Simulation summary

LaY2Se4 (Cmcm) was studied in r²SCAN+rVV10, where its elastic constant (C44) equals 23.6 GPa, its elastic constant (C55) equals 35.1 GPa and its elastic constant (C66) equals 49.7 GPa. Within r2SCAN, YNiGa2 (Cmcm) is found to have a field gradient Vzz (Y) of -5.20 ×10²¹ V/m², a field gradient's asymmetry (Y) of 0.92, a field gradient Vzz (Ni) of 3.26 ×10²¹ V/m², a field gradient's asymmetry (Ni) of 0.67, a quadrupole coupling size (Ni) of 12.8 MHz and a highest NQR line (Ni) of 6.85 MHz. Within r²SCAN+rVV10, ZnIn3AsTe4 (P1, #1) is found to have a hole mass (at 11° from c) of 0.43 m_e, a hole mass (at 19° from the normal to the bc plane) of 0.49 m_e and a hole mass (at 20° from b) of 0.90 m_e. Within r²SCAN+rVV10, Y4PTe2Se (P2/m, #10) is found to have a reflectance (450 nm) of 22 %, a reflectance (550 nm) of 26 %, a reflectance (633 nm) of 30 % and a reflectance (650 nm) of 34 %. Within r2SCAN, BaAlIrO6 (P312, #149) is found to have an energy above hull of 80 meV/atom, a cohesive energy of 5.26 eV/atom, a density of 5.85 g/cm³ and a formation energy with spin-orbit coupling of -1.956 eV/atom. LaPt4Zn2Al (R-3m, #166) was studied in r2SCAN, where its electrons per atom (filled shells, Zn 3d) equals 10, its band centre from the Fermi level (filled shells, Zn 3d) equals -7.25 eV, its electrons per atom (filled shells, Al 3p) equals 2.3 and its band centre from the Fermi level (filled shells, Al 3p) equals -5.02 eV. NaTl2InCl6 (I4/m, #87) was studied in r²SCAN+rVV10, where its formation energy equals -1.53 eV per atom. C12H28N4O2P2 (P-1, #2) was studied in r²SCAN+rVV10, where its hole mass (at 23° from [1−11]) equals 1.7 m_e, its hole mass (at 9° from [111]) equals 2.5 m_e and its hole mass (at 25° from [11−1]) equals 12 m_e. Within r²SCAN+rVV10, KBBr3 (P2_1/c, #14) is found to have a field gradient Vzz (K) of 0.62 ×10²¹ V/m², a field gradient's asymmetry (K) of 0.74, a quadrupole coupling size (K) of 0.899 MHz, a highest NQR line (K) of 0.488 MHz, a field gradient Vzz (B) of -2.34 ×10²¹ V/m² and a field gradient's asymmetry (B) of 0.02. Nb2VCo9 (P4/mmm) was studied in r2SCAN, where its states at the Fermi level equals 0.56 per eV per atom. AgBSe2 (Cc, #9) was studied in r2SCAN, where its formation energy equals -0.11 eV per atom. Within r2SCAN, LiGaW2O8 (P2/c, #13) is found to have a bulk over shear modulus of 1.91, a longitudinal sound speed of 5.05 km/s, a transverse sound speed of 2.80 km/s, a mean sound speed of 3.12 km/s, a Debye temperature of 421 K and a minimum lattice thermal conductivity of 1.2 W/(m K). Within HSE06, C16H17ClO4 (P-1, #2) is found to have a computed least direct gap of 4.50 eV and a computed band gap with spin-orbit coupling of 4.50 eV. Rb2NaMgF6 (Fm-3m, #225) was studied in r2SCAN, where its permittivity at 633 nm (ε1) equals 1.2 and its permittivity at 633 nm (ε2) equals 0.05. Within r²SCAN+U shifted to the HSE06 gap, NaNiIrF6 (P-31c, #163) is found to have an onset of direct absorption at 1 per μm of 4.65 eV, a computed onset above band gap of 0.18 eV, an onset of direct absorption at 10 per μm of 7.42 eV, a direct absorption at 589 nm of 0.00 per μm and an efficiency of an ideal solar cell 0.5 μm thick by direct absorption of 0.0 %. SrLaAu (Cmcm) was studied in r2SCAN, where its elastic constant (C44) equals 16.5 GPa, its elastic constant (C55) equals 17.1 GPa and its elastic constant (C66) equals 17.8 GPa. RbCeIn2I6 (R3, #146) was studied in r²SCAN+U shifted to the HSE06 gap, where its refractive index at 589 nm (across c) equals 2.02 and its refractive index at 589 nm (along c) equals 1.99. Within r²SCAN+rVV10, C4H5IN4O2 (P-1) is found to have an elastic constant (C44) of 8.0 GPa, an elastic constant (C55) of 9.5 GPa, an elastic constant (C66) of 6.0 GPa, an elastic constant (C14) of -1.8 GPa, an elastic constant (C15) of -1.1 GPa and an elastic constant (C16) of 0.1 GPa. Within r²SCAN+rVV10, RbP (Pnma) is found to have a permittivity at 633 nm (ε1) of 2.9 and a permittivity at 633 nm (ε2) of 1.5. Within r2SCAN, BaPd6Sb4 (P-6m2, #187) is found to have an interband ε2 (0.5 eV) of 100, an interband ε2 (0.75 eV) of 59, an interband ε2 (1 eV) of 26, an interband ε2 (1.25 eV) of 26, an interband ε2 (1.5 eV) of 19 and an interband ε2 (2 eV) of 10. Within r²SCAN+rVV10, elemental sulfur (S) (Cc, #9) is found to have a volume of 29.9 Å³ per atom. As measured, S (Fddd) has a volume of 25.78 Å³/atom (diffraction). YNb2O5N (P1, #1) was studied in r2SCAN, where its hole mass (at 9° from the normal to the ac plane) equals 4.2 m_e, its hole mass (at 9° from a) equals 5.4 m_e and its hole mass (at 3° from the normal to the ab plane) equals 28 m_e. Within r2SCAN, Gd2Sc2Si2C (I4/mmm, #139) is found to have a formation energy of -0.84 eV per atom. Within r²SCAN+rVV10, Na3Ag5Br8 (R-3m, #166) is found to have a mean Bader charge (Na) of 0.87 e, a mean Bader charge (Ag) of 0.53 e and a mean Bader charge (Br) of -0.66 e. Within r2SCAN, Sc3AlO (Cmcm) is found to have an absorption of a small sphere in water (400 to 700 nm) of 22 μm²/μm³ and an absorption of a small sphere in water (700 to 1350 nm) of 7.9 μm²/μm³. BaBiCuTe3 (P2_1/m, #11) was studied in r²SCAN+rVV10, where its electron mass (along b) equals 0.14 m_e, its electron mass (at 2° from the normal to the bc plane) equals 0.41 m_e and its electron mass (at 2° from c) equals 2.0 m_e. Ba2Pd3Sn5 (Ibam, #72) was studied in r2SCAN, where its nearest neighbours (Pd–Sn) equals 2.72 Å and its nearest neighbours (Ba–Sn) equals 3.41 Å. Within r²SCAN shifted to the HSE06 gap, NaPrO2 (I4_1/amd, #141) is found to have a refractive index at 589 nm (across c) of 1.90 and a refractive index at 589 nm (along c) of 1.92. Within r2SCAN, Y3Ni2AuIn3 (P-62m, #189) is found to have a resistivity times mean free path along worst axis of 31.1 ×10⁻¹⁶ Ω m². La2BiSb4 (P-4m2, #115) was studied in r²SCAN+rVV10, where its band centre from the Fermi level (filled shells, Bi 6p) equals -3.24 eV, its electrons per atom (filled shells, Sb 5s) equals 1.6, its band centre from the Fermi level (filled shells, Sb 5s) equals -9.20 eV, its electrons per atom (filled shells, Sb 5p) equals 3.4 and its band centre from the Fermi level (filled shells, Sb 5p) equals -2.56 eV. Within r2SCAN, CaScPt (Pnma, #62) is found to have an interband ε2 (3 eV) of 6.7 and an interband ε2 (5 eV) of 9.3. SmRuGe (Pnma, #62) was studied in r2SCAN, where its elastic constant (C11) equals 194 GPa, its elastic constant (C12) equals 80.1 GPa, its elastic constant (C13) equals 96.3 GPa, its elastic constant (C22) equals 200 GPa, its elastic constant (C23) equals 104 GPa and its elastic constant (C33) equals 164 GPa.